According to r2SCAN+D4, SbTeSe in C2/m, no. 12 has a volume per atom of 30.8 Å^3/atom.
At the r2SCAN meta-GGA level, Y$_{5}$Mg$_{2}$In$_{15}$Sn$_{2}$N$_{24}$ in P3, no. 143 shows a volume per atom of 15.2 Å^3/atom.
According to r2SCAN meta-GGA, Ta$_{6}$C$_{3}$N in R3, no. 146 has a volume per atom of 12.7 Å^3/atom.
At the r2SCAN+rVV10 level, TlBaSn2O6 in Fm-3m shows a volume per atom of 13.6 Å^3/atom.
At the r2SCAN+rVV10 level, the strontium lanthanum bismuth bromide Sr$_{7}$LaBi$_{6}$Br$_{2}$ in P4/mmm, no. 123 shows a volume per atom of 37.3 Å^3/atom.
At the r2SCAN+rVV10 level, KLi2BaBi2Te2 in P4mm shows a volume per atom of 32.1 Å^3/atom.
As measured, WO3 (P21/c) has a volume of 13.22 Å³/atom (diffraction). According to r2SCAN+U, tungstic oxide (WO$_{3}$) in Pm$\bar{3}$m, no. 221 has a volume per atom of 13.7 Å^3/atom.
Experiment gives BeSiN2 (Pna21) a volume of 8.36 Å³/atom (diffraction). At the HSE06 hybrid DFT level, BeSiN2 in Pmc21 shows a volume per atom of 8.2 Å^3/atom.